Calculated properties

Task: estimate the r2SCAN result for La2Hf2O7 in No. 12.
Answer: computed energy band gap 4.58 eV
Experiment gives La2Hf2O7 (amorphous) an optical gap of 5.43 eV (film, indirect, annealed at 850 C, transmittance Tauc plot).

Q: What does HSEsol give for CaLaCuGa in No. 216?
A: The computed energy band gap is 0.00 eV.

Task: estimate the HISS+SOC result for YN2 in No. 15 (in the LaN2 lattice).
Answer: computed energy band gap 0.00 eV

Task: estimate the HSE06 result for InAl3PAs3 in No. 156.
Answer: computed energy band gap 1.78 eV

Q: What does HSE06 give for GeS2 in No. 43?
A: The computed energy band gap is 3.54 eV.
When GeS2 (amorphous) is measured, the optical gap is 3.15 eV.

Q: What does DSH give for NaLaS2 in No. 166?
A: The computed energy band gap is 4.07 eV.

Q: What does GW (G0W0 from r2SCAN) give for SiTeI in No. 12?
A: The computed energy band gap is 2.29 eV.

Task: estimate the HSE06 result for AuGeP in R3m.
Answer: computed energy band gap 1.39 eV

Task: estimate the LDA result for Mg7Zn in No. 225.
Answer: computed energy band gap 0.00 eV

Q: What does r2SCAN+SOC give for Al8P4As3Sb in P3m1 (-1.5% uniaxial strain along [11-20])?
A: The computed energy band gap is 0.32 eV.

Task: estimate the HSE06 result for CaMg2PAs in No. 156.
Answer: computed energy band gap 2.02 eV

Q: What does HSE06 give for PbO2 in No. 87 (ε_[110] = -4.5%, uniaxial)?
A: The computed energy band gap is 1.51 eV.
Measurements on unstrained PbO2 (β, P42/mnm) find an optical gap of 1.7 eV.

Q: What does HSE06 give for Cd2Zn5Se7 in No. 160?
A: The computed energy band gap is 1.83 eV.

Q: What does DSH give for ScNbO4 in C2/m (+2.4% biaxial strain in the (001) plane, other dimensions held)?
A: The computed energy band gap is 6.11 eV.
Measurements on unstrained ScNbO4 (monoclinic wolframite-type, P2/c) find a band gap of 4.8 eV (powder, UV-vis diffuse reflectance).

Task: estimate the HSE06 result for Mo2TiSi3 in Amm2 (-1.5% uniaxial strain along [010]).
Answer: computed energy band gap 0.00 eV

Q: What does LDA (VWN) give for spinel CdIn2O4 in Fd-3m (-1.2% biaxial strain in the (111) plane)?
A: The computed energy band gap is 0.97 eV.